Simulation summary

* Hf4S7Se in P3m1: rev-vdW-DF2 volume 22.6 Å³ per atom
* orthorhombic nickel germanide in Pnma, at p = 6 GPa: DFT-PBE volume 13.2 Å³ per atom [experimental value: NiGe (Pnma) at ambient pressure: volume 13.40 Å³/atom (diffraction)]
* FeTi2O3Se in Cm: DFT-PBEsol volume 12.2 Å³ per atom
* Au (gold) in Im-3m: DFT-PBE volume 18.0 Å³ per atom [experimental value: Au (Fm-3m): volume 16.88 Å³/atom (293 K, diffraction)]
* WMoS2Se2 in P-6m2, -1.5% biaxial strain in the (0001) plane: r²SCAN+rVV10 volume 18.9 Å³ per atom
* TiTa in Pmmn: EAM (force field) (remark: doubtful: it relaxed to a cell whose proportions differ from the given one's by over 8%) volume 17.7 Å³ per atom
* MoNb2Se8W in Pmm2, (010)-plane biaxial strain: -1%: r²SCAN+D3(BJ) volume 20.8 Å³ per atom
* BaNbO3 in Pm-3m, at p = 20 GPa: PET-MAD-S 1.6 (machine-learned potential) volume 12.6 Å³ per atom [experimental value: BaNbO3 (Pm-3m) at ambient pressure: volume 13.18 Å³/atom (diffraction)]